DFT results

PET-MAD-S 1.6 (machine-learned potential) predicts that BaSr3Pd (Cmc2_1, No. 36) has an E_form of -0.27 eV/atom.
HSE predicts that ordered Sn0.5GeSi1.5N4 (Cc, No. 9) has an E_form of -0.53 eV/atom.
PET-MAD-S 1.6 (machine-learned potential) gives NaCa3Ta4N8 (R-3m, No. 166) an E_form of -1.39 eV/atom.
GGA-PBEsol predicts that Sc4Sb3AsO12 (R3m, No. 160) has an E_form of -2.42 eV/atom.
BEEF-vdW predicts that NiPt3Cu12 (Im-3m, No. 229) (remark: doubtful: it includes the strain energy of another functional's geometry) has an E_form of -0.08 eV/atom.
DFT-LDA gives beta-Li3TaO4 (remark: doubtful: it includes the strain energy of another functional's geometry) an E_form of -2.79 eV/atom.
In experiments on K2TiCl6 (Fm-3m), the formation enthalpy is -1761 kJ/mol, or -2.028 eV/atom (powder, 298.15 K, National Bureau of Standards evaluation of thermochemical measurements). GGA-PBEsol predicts that vacancy-ordered double perovskite K2TiCl6 has an E_form of -1.86 eV/atom.
r²SCAN gives YFeGe (I4/mmm, No. 139) (remark: doubtful: it includes the strain energy of another functional's geometry) an E_form of -0.44 eV/atom.
PET-OMAD-S (machine-learned potential) predicts that LaGa (Cmcm, No. 63) has an E_form of -0.63 eV/atom.
GGA-PBEsol gives Ba3Sr5S8 (Amm2) an E_form of -2.07 eV/atom.
r²SCAN+D3(BJ) predicts that Pt3TeSe5 (Cm, No. 8) has an E_form of -0.43 eV/atom.
r²SCAN+SOC gives PbClBr (Pnma, No. 62) (remark: doubtful: it includes the strain energy of another functional's geometry) an E_form of -1.20 eV/atom.
r²SCAN gives Pt2Pd12CdAg (I4/mmm) an E_form of -0.09 eV/atom.
GGA-PBEsol gives IrCo4Ag3 (P3m1) an E_form of 0.20 eV/atom.
SevenNet-0 (machine-learned potential) gives SrIrCoSi2 (I-4m2, No. 119) an E_form of -0.70 eV/atom.
GGA-PBEsol gives ordered Rb0.5Cs0.5Au2As0.25P0.75 (C222, No. 21) an E_form of -0.35 eV/atom.